Calculations on Nb4CN (space group C2/m) with GGA-PBEsol yield an intrinsic resistivity at 300 K of 19.9 μΩ-cm. With GGA-PBEsol, we obtain for LaIrH6 (space group R-3m) ((11-20) biaxial strain, ε = -1.2%) a strain energy per atom of 1.296 meV per atom and a mean biaxial stress (tension positive) of -1.960 GPa. With HSE12, we obtain for NaC2S2 (space group C2/m) a calculated minimum direct energy gap of 2.191 eV. Calculations on SrZn2GaGe (space group Fmm2) with HSEsol yield a N(E) within ~0.4 eV of EF of 0.189 states/eV per atom. Calculations on ScCuO2 (space group P-42_1m) with GAM (remark: without LO-TO splitting) yield a maximum zone-center phonon frequency (no LO-TO splitting) of 497 cm-1. With HSE06+BSE, we obtain for SiGeO4 (space group P1) (+1% biaxial strain in the (100) plane) a binding energy Eb of the lowest-energy direct exciton of 1.219 eV, an energy of the first bright exciton of 5.357 eV and a refractive index at 589 nm including excitonic effects of 1.699. As measured, Sr2PbO4 (Pbam) has a volume of 15.47 Å³/atom (diffraction). Calculations on Sr2PbO4 (space group I4/mmm) with SevenNet-l3i5 (machine-learned potential) yield an atomic volume of 16.8 A^3/atom. Calculations on CaPtGeSi2 (space group I4mm) with PET-OMat-S (machine-learned potential) yield an arithmetic mean of the Voigt and Reuss shear moduli of 28.49 GPa, a Hill-averaged Young's modulus of 77.49 GPa, an elastic stiffness coefficient c11 of 113.3 GPa, an elastic stiffness coefficient c12 of 75.38 GPa, an elastic stiffness coefficient c13 of 77.81 GPa and an elastic stiffness coefficient c33 of 149.4 GPa.